PBE+D3(BJ) gives Al$_{8}$GaInSb$_{10}$ [Cm, no. 8] (remark: doubtful: it includes the strain energy of another functional's geometry) a formation energy of -0.07 eV per atom.

DFT (LDA) gives Cs$_{2}$Ge$_{2}$Cl$_{3}$Br$_{3}$ [Cm, no. 8] (+1.2% biaxial strain parallel to (001)) a hole mass (harmonic mean over directions) of 0.047 m_e, an energy relative to the unstrained cell of 1.394 meV/atom and a mean in-plane stress, positive in tension of 0.691 GPa.

DFT-PBE predicts that Ni8As6BiSb [Fmm2] has a longest distance from Sb to its first shell of neighbours of 2.563 Å.

vdW-DF2 gives Se [Pmma, no. 51] (remark: doubtful) a mean Fermi velocity of 8.808 10⁵ m/s.

RPBE gives NbTaCrC$_{3}$ [Amm2, no. 38] (FM) (remark: doubtful: it includes the strain energy of another functional's geometry) a formation energy of -0.35 eV per atom.

DFT (r2SCAN) gives TaLaO$_{4}$ [P-4m2, no. 115] a formation energy of -3.15 eV per atom.

MACE-MPA-0 (machine-learned potential) gives rutile-type IrO$_{2}$ (remark: without LO-TO splitting) a highest zone-center phonon frequency of 661 cm⁻¹. Measurements on IrO2 (P42/mnm) find a highest zone-centre phonon of 752 cm⁻¹ (rutile, A1g, highest of Raman-active modes only, Raman scattering).

DFT-PBE gives NbTiSi$_{4}$ [F222, no. 22] (-1.2% biaxial strain parallel to (010)) a density of states within about 0.2 eV of the Fermi level of 0.261 states/eV per atom, an energy relative to the unstrained cell of 6.477 meV/atom and a mean in-plane stress, positive in tension of -5.933 GPa.

DFT-PBE gives Ni$_{8}$GeSi$_{7}$ [Pm, no. 6] (remark: without LO-TO splitting) a highest zone-center phonon frequency of 393 cm⁻¹.

PW91 predicts that TaWN2 [P-3m1] has a density of states within about 0.2 eV of the Fermi level of 0.409 states/eV per atom and a mean Fermi velocity of 6.020 10⁵ m/s.

DFT-PBE gives Ti$_{3}$P$_{2}$S$_{3}$ [P-62m, no. 189] a density of states within about 0.2 eV of the Fermi level of 0.292 states/eV per atom.

LAK predicts that HgPbSSe [R3m, no. 160] has a hole mass (harmonic mean over directions) of 0.671 m_e.

DFT (LDA) predicts that AuMn$_{3}$La$_{2}$Si$_{4}$ [P-4m2, no. 115] (+1.5% biaxial strain parallel to (001), zero out-of-plane strain) (remark: doubtful) has a net magnetic moment of 0.56 μB per atom.

SevenNet-0 (machine-learned potential) gives AgScO2 [R-3m] (on the lattice of AgInO2) (remark: without LO-TO splitting) a highest zone-center phonon frequency of 575 cm⁻¹.

DFT (r2SCAN) gives SnCu$_{2}$Ni [P-6m2, no. 187] a volume of 15.7 Å³ per atom. When SnCu2Ni (Fm-3m) is measured, the volume is 13.26 Å³/atom (diffraction).

DFT-PBE gives Ti$_{2}$NiRu [P4/mmm, no. 123] a formation energy of -0.54 eV per atom.

PET-OMat-S (machine-learned potential) gives Au$_{2}$LiNaGe$_{2}$ [Imm2, no. 44] a formation energy of -0.35 eV per atom.

DFT-PBEsol gives PdRu [P4/mmm, no. 123] a volume of 13.9 Å³ per atom.

HSE06@PBE gives Li$_{2}$SbOF$_{5}$ [P3$_{1}$, no. 144] (+1.6% biaxial strain parallel to (0001), zero out-of-plane strain) a computed smallest direct gap of 4.522 eV.

DFT (r2SCAN) predicts that a two-dimensional structure of WTe$_{2}$ has an electron affinity of 3.66 eV.

PBE+rVV10L predicts that Pb$_{2}$Cd$_{2}$PtAu [F222, no. 22] (remark: doubtful) has a density of states within about 0.2 eV of the Fermi level of 0.497 states/eV per atom.

DFT-PBE gives CuY$_{2}$KS$_{4}$ [Cmcm, no. 63] (remark: doubtful: it includes the strain energy of another functional's geometry) a formation energy of -1.69 eV per atom.

DFT-PBE predicts that Ge has a shear modulus (Hill average) of 43.67 GPa, a Young's modulus (Hill average) of 105.0 GPa, an elastic constant C11 of 103.0 GPa, an elastic constant C12 of 36.70 GPa, an elastic constant C44 of 52.50 GPa and a Poisson's ratio (Hill average) of 0.202. When it is measured, the shear modulus is 52 GPa (300 K, sqrt(C44(C11-C12)/2) from single-crystal constants), the Young's modulus is 138 GPa, the C11 is 128.4 GPa (single crystal, 298 K, adiabatic), the C12 is 48.3 GPa (single crystal, 300 K), the C44 is 67 GPa (cubic, single crystal, 298 K, adiabatic) and the Poisson's ratio is 0.278 (cubic).

PET-OMat-S (machine-learned potential) predicts that In3AlPSb3 [R3m] (remark: without LO-TO splitting) has a highest zone-center phonon frequency of 243 cm⁻¹.